DFT (LDA) run on AlB2P3 in Cmcm finished: theoretical band gap = 0.40 eV
rev-vdW-DF2 run on WMo3S2Te6 in Imm2, -0.75% uniaxial strain along [100] finished: theoretical band gap = 0.44 eV
DFT-PBEsol run on TiMoCo6 in P-6m2, hexagonal, ε_biax = +2.4% in the (0001) plane, all other strains zero finished: theoretical band gap = 0.00 eV
LDA (VWN) run on FeNiB in Fmmm, orthorhombic, uniaxial strain ε = +1.5% along [001] finished: theoretical band gap = 0.00 eV
DFT-PBEsol run on rock-salt KF finished: theoretical band gap = 6.11 eV [lab value: band gap = 10.7 eV (rocksalt)]
GFN1-xTB (tight binding) run on W4S3Se5 in Pm, +1.2% shear strain between [010] and [001] finished: theoretical band gap = 1.44 eV
HSE06@PBE run on TlNaCl2 in R-3m, rhombohedral finished: theoretical band gap = 4.09 eV
DFT (LDA) run on Y2Zr2O7 in Fd-3m, cubic finished: theoretical band gap = 2.78 eV
DFT (LDA) run on Mn3NiN in Pm-3m, cubic finished: theoretical band gap = 0.00 eV
B3LYP run on YScInN3 in P3m1, -2.4% biaxial strain in the (11-20) plane finished: theoretical band gap = 2.68 eV
HSE06@PBE run on Ga2PAs in P3m1, trigonal, sheared by +1.5% between the [11-20] and [1-100] axes finished: theoretical band gap = 1.56 eV [lab value: unstrained Ga2PAs (alloy, F-43m): band gap = 2.0 eV (300 K)]
HSE06@PBE run on Cs2KInI6 in Fm-3m, cubic, ε_biax = +2.4% in the (001) plane, all other strains zero finished: theoretical band gap = 2.10 eV